Au<sub>2</sub>Ba in I4<sub>1</sub>/amd, no. 141, (1 0 0) slab, 8.9 Å thick layer by r2SCAN -> work function 3.04 eV
Fe3Al5 in P4/mmm, (110) surface, 10.4 Å film by r2SCAN (remark: doubtful) -> work function 4.52 eV
Sb4Te3 in R-3m, Se substituting for Te (site 1 of 3), 16.7% Se by HSE06+D3(BJ) -> computed E<sub>LUMO</sub> − E<sub>HOMO</sub> 0.117 eV
GaPd<sub>2</sub> in P-1, no. 2 by r2SCAN -> a 3.874 Å, lattice constant b 4.631 Å, unit-cell parameter c 5.485 Å, volumetric mass density 10.63 g/cm3, average distance from each atom to its closest neighbor 2.569 Å, average distance d<sub>avg</sub> from Ga to the 12 nearest atoms 2.798 Å
Hf<sub>2</sub>S<sub>10</sub>VZr<sub>2</sub> in P3m1, no. 156, arsenic dopant on a sulfur site (site 2 of 10), substituted fraction x = 1/30 by MACE-MPA-0+D3(BJ) (machine-learned potential) -> substitution energy E<sub>sub</sub> 2.10 eV
Br<sub>6</sub>CdInTl in P312, no. 149 by HISS -> computed minimum direct energy gap 3.865 eV
RuZn<sub>4</sub> in I4/m, no. 87, (1 1 0) slab, 13.2 Å thick layer by PBEsol -> work function 3.63 eV
MoTe2 in P21/m by r2SCAN+D3(BJ) -> average distance d<sub>avg</sub> from Mo to the 8 nearest atoms 2.785 Å
N<sub>6</sub>TiY<sub>5</sub> in C2/m, no. 12, phosphorus dopant on a nitrogen site (site 1 of 2), substituted fraction x = 1/18 by PBEsol -> substitution energy E<sub>sub</sub> 2.34 eV
BFe in Cmcm, no. 63 by PBEsol -> magnetization M 0.56 Bohr magnetons per atom [measured: BFe (Pnma): net moment = 0.55 μB/atom (from magnetic isotherms, on a polycrystal)]
AlLa in Cmcm, no. 63, gallium dopant on an aluminum site (10-fold site), substituted fraction x = 1/16 by rev-vdW-DF2 (remark: doubtful: it includes the strain energy of another functional's geometry) -> substitution energy E<sub>sub</sub> -0.40 eV
Ni2ZrGe2 in I4/mmm, (100) surface, 3.8 Å film by HSE06 -> density of electronic states g(E) within roughly 0.2 eV on either side of the Fermi level 0.435 states/eV per atom
AgO<sub>4</sub>VZn in I-4, no. 82, (1 0 0) slab, 5.1 Å thick layer by HISS -> computed minimum direct energy gap 4.761 eV
Ti2CO in I41/amd, P substituting for C, 1 in 8 by PBEsol -> density of electronic states g(E) within roughly 0.4 eV on either side of the Fermi level 0.403 states/eV per atom
Ag<sub>2</sub>GeHgS<sub>2</sub>Te<sub>2</sub> in C2, no. 5 by PBEsol -> enthalpy of formation -0.13 eV per atom
Ir<sub>5</sub>MoV<sub>4</sub> in P4/mmm, no. 123, (1 1 0) slab, 5.8 Å thick layer by HSE06 -> computed E<sub>g</sub> 0.00 eV
GeO<sub>4</sub>U in I4<sub>1</sub>/a, no. 88, (0 0 1) slab, 11.0 Å thick layer by PBEsol+SOC -> largest local spin magnetic moment μ<sub>spin</sub> 1.686 Bohr magnetons, maximum absolute site-resolved orbital moment m<sub>orb</sub> 2.258 Bohr magnetons
D022 Al<sub>3</sub>V, titanium dopant on an aluminum site (site 2 of 2), substituted fraction x = 1/27 by MACE-MPA-0 (machine-learned potential) -> substitution energy E<sub>sub</sub> 0.30 eV
InMg<sub>2</sub>Rh<sub>3</sub> in Cmmm, no. 65, (1 0 0) slab, 11.0 Å thick layer by LDA -> work function 4.66 eV
S<sub>7</sub>Ta<sub>2</sub>TeW<sub>2</sub> in P3m1, no. 156, vanadium dopant on a tungsten site (next to 3 S and 3 Te), substituted fraction x = 1/8 by r2SCAN+D3(BJ) (remark: doubtful: the cells may differ in a second way, such as a distortion that only some of them made, so their differences needn't come from the stated change) -> density of electronic states g(E) within roughly 0.4 eV on either side of the Fermi level 0.426 states/eV per atom
CaCu4Zn2 in I4/mmm by HSE12s -> density of electronic states g(E) within roughly 0.2 eV on either side of the Fermi level 0.292 states/eV per atom
Ge<sub>2</sub>PtZr<sub>2</sub> in C2/m, no. 12 by r2SCAN+SOC -> density of electronic states g(E) within roughly 0.4 eV on either side of the Fermi level 0.432 states/eV per atom
Ba<sub>2</sub>MgSr in P4/mmm, no. 123, (1 1 0) slab, 9.2 Å thick layer by MS0 -> work function 2.48 eV
alpha-GeTe in R3m, no. 160, titanium dopant on a germanium site, substituted fraction x = 1/16 by PBEsol+SOC -> total spin magnetic moment of the cell 1.999 Bohr magnetons, largest local spin magnetic moment μ<sub>spin</sub> 1.428 Bohr magnetons, maximum absolute site-resolved orbital moment m<sub>orb</sub> 0.051 Bohr magnetons
AuPtSc in I4mm, no. 107 by PBEsol -> density of electronic states g(E) within roughly 0.4 eV on either side of the Fermi level 0.471 states/eV per atom
Co5Pd4Ni3 in Cm, neutral Co vacancy (next to 6 Co, 5 Ni and 1 Pd), 36-atom cell, from the pure elements by r2SCAN (remark: doubtful: it includes the strain energy of another functional's geometry) -> formation energy E<sub>f</sub> 1.35 eV
ordered Hf<sub>1.5</sub>Zr<sub>0.5</sub>C in R-3m, no. 166, niobium dopant on a hafnium site, substituted fraction x = 1/12 by PBEsol -> density of electronic states g(E) within roughly 0.4 eV on either side of the Fermi level 0.538 states/eV per atom
Ga<sub>3</sub>S<sub>2</sub>Se in Cm, no. 8, atomically thin sheet, layer count 1 by rVV10 (remark: doubtful) -> E<sub>vac</sub> − E<sub>VBM</sub> 6.04 eV
CrSi<sub>2</sub> in Fddd, no. 70, (0 1 0) slab, 9.5 Å thick layer by HSE06 (remark: doubtful) -> computed E<sub>g</sub> 0.00 eV [measured: bulk CrSi2 (P6222): band gap = 0.3 eV (approximate)]
BaAgSeF in P4/nmm by r2SCAN -> mean atomic volume 22.5 A^3/atom
gamma-Ge<sub>4</sub>O<sub>9</sub>Pb by r2SCAN -> a 7.359 Å, lattice constant b 11.50 Å, unit-cell parameter c 4.650 Å [measured: a = 7.328, b = 11.447 Å (diffraction structure determination, on the paper's own axes)]
PuSi<sub>2</sub> in P6/mmm, no. 191, neutral silicon vacancy, supercell of 36 atoms by r2SCAN (remark: not the ground state; doubtful) -> total spin magnetic moment of the cell 62.43 Bohr magnetons